Calculated properties

| Compound | Symmetry | Theory | Volume [Å³/atom] | experiment |
|---|---|---|---|---|
| CuTcBr6 | C2/m | r2SCAN+U+rVV10 | 26.9 | - |
| Cs2CoI5 | I4mm | r2SCAN+U+rVV10 | 44.9 | - |
| C18H14O | P21 | r2SCAN+rVV10 | 9.9 | - |
| Y4IrSeS2 | P2/m | r2SCAN | 23.0 | - |
| Fr4BiBr | C2/c | r2SCAN+rVV10 | 55.1 | - |
| ZrNb2Ge2 | P4/mbm | r2SCAN | 17.5 | - |
| Rb2LiCuCl6 | Fm-3m | r2SCAN | 24.0 | - |
| CsYP2S7 | P21/c | r2SCAN+rVV10 | 25.5 | - |
| Rh5Ir7 | C2/m | r2SCAN | 14.0 | - |
| Zr7As2P2 | Imm2 | r2SCAN | 19.5 | - |
| C11H15N5O3S | P21 | r2SCAN+rVV10 | 8.8 | - |
| CsHoSnCl6 | P312 | r2SCAN+rVV10 | 36.0 | - |
| Li2HgZnCl6 | R3 | r2SCAN | 20.7 | - |
| Mo2FeNi | P4/mmm | r2SCAN | 13.2 | - |
| AgNiSnS4 | Imma | r2SCAN | 19.8 | - |
| C5H4O2 | Pna21 | r2SCAN+rVV10 | 9.5 | volume = 10.04 Å³/atom (150 K, diffraction) |
| ScCu2Zn4 | I4/mmm | r2SCAN | 14.2 | - |
| YPdAg2 | I4/mmm | r2SCAN | 18.9 | - |
| Ca7TiN6 | Ibam | r2SCAN | 16.4 | - |
| C6H8Li2O10S2 | P-1 | r2SCAN+rVV10 | 9.7 | volume = 10.09 Å³/atom (295 K, diffraction) |
| CaIr2As2 | P3221 | r2SCAN | 19.9 | - |
| Sr3RhAu | P21/c | r2SCAN | 31.6 | - |
| Ba3PtGa3 | C2/m | r2SCAN | 31.0 | - |
| Na2GeO2(OH)2·5H2O | P21 | r2SCAN+rVV10 | 8.6 | - |
| Dy2Co7B3 | P6/mmm | r2SCAN | 11.4 | volume = 11.73 Å³/atom (diffraction) |
| Hf4V2In5 | P2/m | r2SCAN | 21.2 | - |
| Zr3Fe8Co | R3m | r2SCAN | 14.1 | - |
| CoRh6Pt5 | Immm | r2SCAN | 14.2 | - |
| Na4Pm3YS8 | R-3m | r2SCAN | 23.7 | - |
| HfTi5Ga6 | Immm | r2SCAN | 15.9 | - |
| LaPtGeSi | Cmcm | r2SCAN | 20.4 | - |
| FeClF6 | P21 | r2SCAN+U+rVV10 | 14.2 | - |